{"compound": "B1 Ba1 F2 Ga1 O3", "space_group": "P6₃/m, No. 176", "method": "DFT-r2SCAN", "theoretical density [g/cm³]": 5.08, "signed distance to the hull of all other phases (positive above) [meV per atom]": -17, "cohesive energy [eV per atom]": 5.72}
{"compound": "calcium ferrite-type CaAl₂O₄", "method": "DFT-r2SCAN", "separation between the STH level and the top of the valence band [eV]": 2.09, "EST(h⁺) [eV]": 0.731}
{"compound": "arsenic(II) sulfide", "space_group": "C2/c, No. 15", "method": "r2SCAN+rVV10", "atomic volume [Å³/atom]": 25.1, "measured": "volume 25.07 Å³/atom (diffraction)"}
{"compound": "In1 La2 Te1", "space_group": "R3̄m, No. 166", "system": "(101̄1) surface", "method": "r2SCAN+rVV10", "E_vac − EF [eV]": 2.72}
{"compound": "spinel cobalt orthogermanate", "method": "r2SCAN+U", "rigidity modulus [GPa]": 78, "elastic modulus (E) [GPa]": 206}
{"compound": "Hg8 In3 K3", "space_group": "Immm, No. 71", "system": "(114) surface", "method": "r2SCAN+rVV10", "E_surf [J/m²]": 0.50}
{"compound": "Sr3Al2O6", "space_group": "I4/mmm", "method": "an estimate of Ce³⁺'s light (PBEsol ΔSCF and a learned potential's force constants, scaled to measurement)", "estimated photon energy of 5d → 4f emission from trivalent cerium [eV]": 1.63}
{"compound": "Zn4BeS5", "space_group": "I-4", "system": "(120) surface", "method": "DFT-r2SCAN", "E_surf [J/m²]": 0.56}
{"compound": "tantalum dihydride", "space_group": "Fm3̄m, No. 225", "method": "DFT-r2SCAN", "ΔHf [eV per atom]": -0.11}
{"compound": "2H-molybdenum diselenide", "method": "vdW-DF3-opt2", "net magnetic moment μ [μB per atom]": 0.00}
{"compound": "Fe3Ni", "space_group": "P4/mmm", "method": "DFT-r2SCAN", "net magnetic moment μ [μB per atom]": 2.32}
{"compound": "Zn3Se2S", "space_group": "Cmc21", "system": "(100) surface", "method": "r2SCAN+rVV10", "E_surf [J/m²]": 0.52}
{"compound": "Mg3 S4 Zn1", "space_group": "Pmn2₁, No. 31", "method": "a fit to the RPA's screening (on r2SCAN's bands)", "inverse screening length [Å⁻¹]": 1.21}
{"compound": "Ba1 Nb1 O6 Sr1 Zr1", "space_group": "F4̄3m, No. 216", "method": "DFT-PBEsol", "K0 [GPa]": 175}
{"compound": "As1 Fe1 Se1", "space_group": "P2₁/c, No. 14", "method": "DFT-HSE06", "calculated minimum direct band gap [eV]": 1.33, "measured": "band gap 0.6 eV (arsenopyrite type, ceramic, thermal gap, from data at 600-900 K, resistivity versus temperature)"}
{"compound": "Ba1 Cu1 Fe1 O5 Y1", "space_group": "P4mm, No. 99", "method": "DFT-r2SCAN", "atomic volume [Å³/atom]": 12.8}
{"compound": "Ca2GdRuO6", "space_group": "C2/m", "method": "DFT-HSE06", "calculated minimum direct band gap [eV]": 2.50}
{"compound": "Co1 In5 Y1", "space_group": "P4/mmm, No. 123", "system": "(001) surface", "method": "DFT-r2SCAN", "remark": "on the YIn side of (001), with the saddle 0.10 eV below the gas", "r2SCAN H₂O(g) dissociative chemisorption barrier [eV]": 0.00}
{"compound": "HoSb", "space_group": "Fm-3m", "system": "(100) surface", "method": "r2SCAN+rVV10", "E_vac − EF [eV]": 4.18}
{"compound": "monazite-type neodymium(III) arsenate", "method": "DFT-HSE06", "remark": "4f levels left out", "calculated band gap Eg [eV]": 6.23}
{"compound": "Cd1 Hg4 Se5", "space_group": "I4̄m2, No. 119", "method": "DFT-r2SCAN", "net magnetic moment μ [μB per atom]": 0.00}
{"compound": "SmNi2Sb2", "space_group": "P4/nmm", "method": "DFT-r2SCAN", "remark": "4f moments left out", "net magnetic moment μ [μB per atom]": 0.00}
{"compound": "CuPN2", "space_group": "I-42d", "method": "the study of doping limits (r2SCAN, against HSE06's band edges)", "n-type doping limit below the conduction band minimum [eV]": 2.32, "p-type pinning energy relative to the VBM [eV]": -1.36, "doping limit (lesser of n-type and p-type) [eV]": -1.36}
{"compound": "Mg2 S2 Se1 Zn1", "space_group": "Cmc2₁, No. 36", "method": "DFT-HSE06", "atomic volume [Å³/atom]": 22.9}